First-principles data

formula, symmetry, system, theory, remark, result, expt.
ordered Ge1.5Si1.5N4, No. 174, "substitutional antimony on the silicon site, 1 in 6", SCAN, "doubtful: the moment doesn't fit the electron count, so bands are partly filled on this k-mesh", total spin moment ms of the cell 0.500 μ_B; largest local magnetic moment (spin contribution) 0.103 μ_B, -
Cd2MgS3, No. 156, "substitutional chlorine on the sulfur site (next to 1 Cd and 3 Mg), 1 in 12", PBEsol, -, unit cell dimension a 4.125 Å; cell parameter along the c axis 10.05 Å; average distance from the impurity site to the 4 nearest atoms 2.712 Å; volume change per atom 2.742 %, -
Ba2Sn, No. 62, -, PBEsol, -, unit cell dimension a 8.544 Å; b-axis lattice constant 5.585 Å; cell parameter along the c axis 10.55 Å; mass density 5.190 g cm⁻³; average nearest-neighbor distance 3.477 Å; minimum atomic pair distance r_min 3.430 Å, -
(001) rock-salt PbSe surface, No. 225, 12.4 Å film, SCAN, -, γ_surf 0.22 J/m2, -
matlockite (PbFCl), P4/nmm, "(100) surface, 10.2 Å film", LDA, doubtful: it includes the strain energy of another functional's geometry, γ_surf 0.49 J/m2, -
zinc-blende GaP, No. 216, -, SevenNet-0 (machine-learned potential), -, "speed of sound (longitudinal, polycrystalline) 5.188 km/s; aggregate shear-wave velocity VS 2.619 km/s; elastic Debye temperature θD 317.5 K", "longitudinal speed of sound = 6.3 km/s, transverse speed of sound = 3.75 km/s, Debye temperature = 445 K (cubic, 300 K)"
CdHgZnSe3, Imm2, "neutral Zn vacancy, 30-atom cell, from the pure elements", PBEsol, -, formation enthalpy 2.95 eV, -
(001) γ-AlH3 surface, -, 8.6 Å film, PBE, -, E_vac − E_VBM 5.73 eV, -
FeSbO4, -, "slab cut parallel to the (110) plane, about 7 Å thick (on the ordered crystal's own axes), with Se for the outermost O", PBE, doubtful, magnetization M 0.61 Bohr magnetons per atom, -
Hf3ZrCN3, Pmm2, "neutral Zr vacancy, 32-atom cell, from the pure elements", PBEsol, -, formation enthalpy 4.45 eV, -
(100) θ-Al2O3 surface, -, 17.4 Å film, BLYP, doubtful: it includes the strain energy of another functional's geometry, γ_surf 0.62 J/m2, Al2O3 (phase not stated): mean surface energy = 0.905 J/m² (face)
(110) CsCl-type ScAl surface, -, 21.3 Å film, PBEsol, -, electron work function 3.74 eV, -
ordered Mg0.5Zn0.5Se, No. 156, -, PBE, -, unit cell dimension a 4.147 Å; cell parameter along the c axis 6.787 Å, -
Rh, No. 194, "neutral rhodium vacancy (site 2 of 2), 36-atom cell", PBEsol, -, D(E) averaged from about 0.4 eV below to about 0.4 eV above EF 1.471 states/eV per atom, -
InGaSeTe, P3m1, "sheet, 2 layers", PBE+D3(BJ), doubtful, E_vac − E_VBM 4.67 eV, -
ordered NiGe0.5Si0.5, No. 26, -, PBE, doubtful: it includes the strain energy of another functional's geometry, formation enthalpy -0.34 eV/atom, -
ordered CsYHgSe1.5S1.5, No. 8, -, PBEsol, -, V/N 29.4 A^3/atom, -
KYS2, R-3m, "(11-20) surface, 6.1 Å film", PBE, -, electron affinity χ 2.46 eV, -
ordered Si0.5Ge0.5, No. 156, "substitutional antimony on the silicon site (site 2 of 6), 1 in 18", PBEsol, -, unit cell dimension a 3.955 Å; cell parameter along the c axis 19.32 Å; average distance from the impurity site to the 4 nearest atoms 2.616 Å; volume change per atom 1.740 %, -
Pb3GeSSeTe2, No. 25, -, PBE, doubtful: the cell and its end members may not have kept one structure, mixing enthalpy with respect to Pmm2 Pb4SSeTe2 and Pmm2 Ge4SSeTe2 6.478 meV/atom, -
(110) η-AuSn4 surface, No. 68, 8.5 Å film, vdW-DF, -, γ_surf 0.42 J/m2, -
rutile SnO2, -, -, optB86b-vdW, -, calculated minimum vertical band gap 0.740 eV, "band gap = 3.6 eV (300 K, optical)"
PdPtSTe, No. 160, "free-standing 2D crystal, 3 layers", rev-vdW-DF2, doubtful, electron work function 5.78 eV, -
NaAlSi, No. 129, "substitutional germanium on the aluminum site, 1 in 8", LDA, -, D(E) averaged from about 0.4 eV below to about 0.4 eV above EF 0.179 states/eV per atom, -
(001) S-phase MgCuAl2 surface, -, 7.0 Å film, LDA, -, D(E) averaged from about 0.2 eV below to about 0.2 eV above EF 0.393 states/eV per atom, -
Ta2PdS6, No. 12, "neutral vacant tantalum site, 27-atom cell, from the pure elements", rev-vdW-DF2, doubtful: it includes the strain energy of another functional's geometry, formation enthalpy 6.73 eV, -
Mg2TiGeO6, No. 146, "neutral magnesium-on-titanium antisite, 40-atom cell", PBE, -, total spin moment ms of the cell 1.999 μ_B; largest local magnetic moment (spin contribution) 0.175 μ_B, -
ordered Ta0.5Nb0.5SSe, No. 156, "substitutional bromine on the selenium site (site 1 of 4), 8.33% Br", PBE+D3(BJ), -, unit cell dimension a 3.359 Å; cell parameter along the c axis 24.08 Å; average distance from the impurity site to the 3 nearest atoms 2.646 Å; volume change per atom 0.609 %, -
AgReO4, No. 88, -, PBE, -, highest phonon frequency at q = 0 for the cell used in the calculation 929.1 1/cm, -
(100) SiGe5 surface, No. 119, "6.0 Å film, hydrogen-capped", LDA, -, electron affinity χ 2.81 eV, -
(100) Co2Al5 surface, No. 12, 12.6 Å film, WC, -, electron work function 4.17 eV, -
(11-20) RhPt surface, No. 166, 9.5 Å film, PBE, -, D(E) averaged from about 0.2 eV below to about 0.2 eV above EF 1.773 states/eV per atom, -